Computed values

monoclinic Hf2Ta2NbC5 (C2/m, No. 12) | rev-vdW-DF2 | density of states N(E) averaged over approximately E_F ± 0.4 eV: 0.290 states/eV per atom
orthorhombic WMoSe4 (Pmmn, No. 59), ultrathin sheet, 2-layer slab | PBE+D3(BJ) (remark: doubtful) | conduction-band effective mass: 0.95 m0
trigonal CdHgSTe(11-20) surface (P3m1, No. 156), 4.4 Å thick film | hybrid DFT (HSE06) | electron affinity: 3.41 eV
ilmenite cadmium titanate | DFT-PBE | atomic volume: 12.3 Å^3/atom; vs observed: volume = 11.85 Å³/atom (diffraction)
t-zirconia, nitrogen incorporated on the oxygen sublattice (NO), site fraction 1/16 | DFT (r2SCAN) (remark: doubtful) | largest atomic spin magnetic moment: 0.500 μ_B
hexagonal SnMoS4 (P-6m2, No. 187), at a (0001) biaxial strain of -2% | PBE+D3(BJ) | lattice parameter a: 3.300 Å | unit cell dimension c: 11.96 Å
HfTiN (Cmmm), (100) surface, 10.4 Å film | DFT-PBEsol | surface energy: 2.30 J m⁻²
trigonal SnSi3Ge4 (P3m1, No. 156), neutral fluorine interstitial (F(i)), supercell of 32 atoms | DFT-PBE | density of states N(E) averaged over approximately E_F ± 0.4 eV: 0.085 states/eV per atom
Ga2Al3As4Sb (R3m) | DFT-PBEsol | E_form: -0.32 eV atom⁻¹
orthorhombic Si2CN4(100) surface (Aea2, No. 41), 11.0 Å thick film | DFT-PBEsol | surface energy: 1.32 J m⁻²
tetragonal hafnium oxide(100) surface, 7.1 Å thick film | DFT (r2SCAN) | electron affinity: 1.79 eV; vs observed: HfO2 (phase not stated): electron affinity = 2.7 eV
tetragonal FeCo2Ni (I-4m2, No. 119) | PET-OMat-S (machine-learned potential) | E_form: -0.02 eV atom⁻¹
lacunar spinel V4GaS8(001) surface (F-43m, No. 216), 9.8 Å thick film | DFT-PBEsol | largest atomic spin magnetic moment: 1.393 μ_B
tetragonal NbP (niobium phosphide) (I4_1md, No. 109), (110) facet, 4.7 Å thick film | DFT-PBE | mean nearest-neighbour distance: 2.501 Å | z_max − z_min of the slab's atomic positions: 3.813 Å | shortest interatomic contact: 2.464 Å
SiO2 (Pna21), neutral Cu interstitial, 24-atom cell | DFT-PBE | largest host-atom relaxation distance: 0.140 Å
δ-titanium nitride(110) surface, 10.4 Å thick film | DFT-PBE | work function φ: 3.09 eV; vs observed: TiN (Fm-3m): work function = 3.74 eV (approximate value)
monoclinic Ga5P4As(010) surface (Cm, No. 8), 3.9 Å thick film | DFT-PBE | ionization energy: 5.52 eV
MnP-type iridium monosilicide (Pnma, No. 62) | DFT-PBEsol | atomic volume: 14.0 Å^3/atom; vs observed: volume = 13.99 Å³/atom (diffraction)
B3 magnesium selenide(110) surface, 6.3 Å thick film | PBE+D3(BJ)+SOC | electron affinity: 3.29 eV
marcasite iron disulfide (Pnnm, No. 58), arsenic incorporated on the sulfur sublattice (AsS), site fraction 1/16 | DFT (LDA) (remark: doubtful: the moment doesn't fit the electron count, so bands are partly filled on this k-mesh) | total spin moment m_s of the cell: 0.567 μ_B | largest atomic spin magnetic moment: 0.116 μ_B
monoclinic Sn4S7Se (Pm, No. 6), neutral vacant sulfur site (VS) (site 7 of 7), vs. pure elements, 24 atoms/cell | r2SCAN+rVV10 (remark: doubtful: it includes the strain energy of another functional's geometry) | defect formation energy: 1.92 eV
B27 iron monoboride(001) surface, 7.9 Å thick film | DFT (LDA) | work function φ: 5.12 eV; vs observed: FeB (Pnma): work function = 3.6 eV
trigonal LaYO3 (lanthanum yttrium oxide) (P3m1, No. 156), (11-20) facet, 7.6 Å thick film | rev-vdW-DF2 | surface energy: 1.31 J m⁻²
rhombohedral ScInGa2O6 (R3, No. 146) | DFT-PBE | conduction-band effective mass: 0.28 m0
trigonal Al4TeSeS2 (P3m1, No. 156), neutral antisite sulfur on the tellurium sublattice (STe), vs. pure elements, 72 atoms/cell | rVV10 | defect formation energy: -1.87 eV
Ga2SeS (P3m1), Cl substituting for Se (site 4 of 4), 1 in 12 | PBE+D3(BJ) | lattice parameter a: 3.697 Å | unit cell dimension c: 31.26 Å | mean distance between the dopant and its 3 nearest neighbours: 2.538 Å | atomic volume change ΔΩ/Ω_0: -0.101 %
rhombohedral ZrTaC2 (R-3m, No. 166) | DFT-PBE | density of states N(E) averaged over approximately E_F ± 0.2 eV: 0.275 states/eV per atom | mean carrier speed at the Fermi energy: 7.457 10⁵ m/s
monoclinic MoReS4 (Cm, No. 8), ultrathin sheet, thickness 1 layer | SevenNet-0 (machine-learned potential) (remark: doubtful: it includes the strain energy of another functional's geometry) | E_form: -0.65 eV atom⁻¹
trigonal Ga2AlP2Sb (P3m1, No. 156), sulfur incorporated on the phosphorus sublattice (SP) (next to 1 Al and 3 Ga), site fraction 1/8 | DFT-PBE | lattice parameter a: 4.108 Å | unit cell dimension c: 9.939 Å | mean distance between the dopant and its 4 nearest neighbours: 2.549 Å | atomic volume change ΔΩ/Ω_0: 1.352 %
double perovskite Ba2CoWO6, neutral vacant oxygen site (VO), supercell of 30 atoms | DFT-PBEsol (remark: doubtful) | density of states N(E) averaged over approximately E_F ± 0.4 eV: 0.279 states/eV per atom | spin polarization P close to the Fermi level: -96.98 %
Ti4NbRuC3N3 (Pm) | DFT-PBE | atomic volume: 10.2 Å^3/atom
monoclinic W3S4Se2 (Cm, No. 8) | DFT (LDA) (remark: doubtful) | conduction-band effective mass: 0.51 m0